Computed values

Al$_{2}$ZnO$_{4}$ (Imma) by HSE06 -> calculated band gap 5.2 eV
AlB2-type ZrB$_{2}$ by HISS+SOC -> calculated band gap 0.0 eV
KScZr2O6 (Imm2) by DD-r²SCANH -> calculated band gap 6.2 eV
Pt4S5Te3 (P3m1) by MVS -> calculated band gap 0.0 eV
Pt$_{4}$FeMnTi$_{2}$ (Cmmm) by HSE06 -> calculated band gap 0.0 eV
ZnCd2S3 (P-3m1) by N12-SX -> calculated band gap 0.9 eV
Sc$_{3}$LuO$_{6}$ (R3) by DD-RSH-CAM -> calculated band gap 7.9 eV
V$_{4}$NiZn$_{5}$O$_{16}$ (C2/m) by HSE06 -> calculated band gap 4.4 eV
ordered Ge$_{0.5}$Si$_{0.5}$C (P-4m2), at 2.5 gigapascals by HLE17 -> calculated band gap 2.3 eV
AlAgZr$_{2}$ (I4/mmm), fixed Zr$_{2}$ZnAl cell by SCAN -> calculated band gap 0.0 eV
AlAg$_{2}$Sr$_{2}$ (Immm) by HSE06 -> calculated band gap 0.0 eV
Al$_{3}$PAs$_{2}$ (P6$_{3}$mc) by HSEsol -> calculated band gap 2.3 eV
KZnHgAlS4 (C2) by r²SCAN0 -> calculated band gap 3.4 eV
Hg$_{2}$Tl$_{2}$RbCsS$_{4}$ (P2) by LDA -> calculated band gap 1.4 eV
bismite (Bi$_{2}$O$_{3}$), at 5 gigapascals by DD-RSH-CAM -> calculated band gap 3.5 eV [experiment: Bi2O3 (α, monoclinic, P21/c) at ambient pressure: band gap 2.8 eV]
Na2ZnSnS4 (I-42m) by N12-SX -> calculated band gap 2.7 eV [experiment: Na2ZnSnS4 (tetragonal, I-4): band gap 3.1 eV]
BaS (R3m) by evGW0@PBEsol -> calculated band gap 3.6 eV [experiment: BaS (Fm-3m): optical gap 3.88 eV (at an unstated temperature)]
In3Ga2Al2As7 (I-4m2) by HSE06 -> calculated band gap 1.1 eV
cubic perovskite MgCsCl$_{3}$ by LDA (VWN) -> calculated band gap 3.8 eV [experiment: MgCsCl3 (P63/mmc): band gap 8.5 eV]
chalcopyrite GaAgSe$_{2}$, +2.4% uniaxial strain parallel to [110] by GW (G0W0@HSE06) -> calculated band gap 1.7 eV [experiment: unstrained GaAgSe2 (chalcopyrite, I-42d): band gap 1.82 eV]
Zr2Pt2Se7Te (P3m1), +1.5% uniaxial strain along [1-100], other dimensions held by TM -> calculated band gap 0.0 eV
Ti2CAs (R3m) by r2SCAN -> calculated band gap 0.0 eV
ceria (CeO2) (Fm-3m), +3% shear strain between [001] and [110] by PBEsol -> calculated band gap 2.0 eV [experiment: unstrained CeO2 (cubic, Fm-3m): band gap 3.2 eV]
ordered Ga$_{0.25}$Al$_{0.75}$N (P3m1), at 20 gigapascals by mBJ -> calculated band gap 5.0 eV [experiment: Ga0.25Al0.75N (alloy, wurtzite, P63mc): band gap 5.25 eV (film, 300 K, deep-UV photoluminescence)]
MoN (I4/mmm), fixed CrN cell by PBEsol+SOC -> calculated band gap 0.0 eV [experiment: unstrained MoN (phase not stated): band gap 0 eV (a metal, no gap)]
Sn$_{2}$CaK$_{2}$S$_{4}$ (C2/m), ε$_{biax}$ = +1.2% in the (100) plane by r²SCAN0+SOC -> calculated band gap 2.3 eV
AgZn$_{5}$ (P4/mmm) by HSE12s -> calculated band gap 0.0 eV
NaLiCd2I6 (Cm) by HSE06 -> calculated band gap 3.3 eV
CdCsP (P6$_{3}$/mmc) by GAM -> calculated band gap 0.3 eV
In$_{4}$Ca$_{2}$S$_{7}$O (R3m) by r²SCAN+D3(BJ)-ATM -> calculated band gap 1.7 eV
C4O6 (P21/c), at 8 GPa by HISS -> calculated band gap 5.7 eV
Sn$_{2}$La$_{2}$Te (R-3m) by HSEsol+SOC -> calculated band gap 0.0 eV